crystal	symmetry	case	functional	result	experiment
BaCo2Se2	I4/mmm	-	the learned potential PET-OMATPES, at its own relaxed structure and not DFT's	MLIP-relaxed volume 20.82 Å^3/atom; MLIP formation energy (MLIP-relaxed structures) -0.837 eV/atom; energy relative to competing phases from a machine-learning potential at its own optimized geometries 260 meV atom⁻¹	-
orthorhombic BVO	Cmcm	-	DFT (PBE)	total magnetic moment per atom 0.00 μB per atom	-
orthorhombic silver aluminium telluride	Pna21	-	r2SCAN meta-GGA	enthalpy of formation -0.43 eV/atom	-
Sr2FeH5	I4/mmm	-	r2SCAN meta-GGA	crystal density 3.89 g/cm3; ΔE vs. competing phases 127 meV atom⁻¹; cohesive energy per atom 2.94 eV/atom; total DOS at the Fermi energy 0.12 per eV per atom	-
tetragonal bismuth sodium titanate	P4mm	-	HSE06 hybrid DFT	calculated direct band gap 4.21 eV	Bi0.5Na0.5TiO3 (rhombohedral perovskite, R3c): band gap = 3.07 eV (powder, UV-vis absorption)
WO3	R3c	-	optB86b-vdW	crystal density 7.31 g/cm3	WO3 (monoclinic, P21/c): density = 7.2 g/cm³
tetragonal GaZrTe	I4/mmm	-	r2SCAN meta-GGA	enthalpy of formation -0.79 eV/atom	-
monoclinic FrCs2AgAt4	Cm	-	r2SCAN meta-GGA	crystal density 5.76 g/cm3; ΔE vs. competing phases 40 meV atom⁻¹	-
Mg3CdS4	Pmn21	compare: mixture	PBE against the same mixture	PBE energy relative to the mixture of competing phases 5 meV atom⁻¹	-
hexagonal ordered K0.5Na0.5SnBi	P63mc	NSP calculation	r2SCAN meta-GGA	crystal density 5.52 g/cm3; cohesive energy per atom 2.46 eV/atom; total DOS at the Fermi energy 0.03 per eV per atom	-
Lu3CuAu2In3	P-62m	-	r2SCAN meta-GGA	crystal density 11.66 g/cm3; ΔE vs. competing phases -34 meV atom⁻¹; cohesive energy per atom 4.15 eV/atom; total DOS at the Fermi energy 0.26 per eV per atom	-
BiCrF8	C2/c	-	r²SCAN+U	crystal density 4.00 g/cm3; ΔE vs. competing phases 68 meV atom⁻¹	-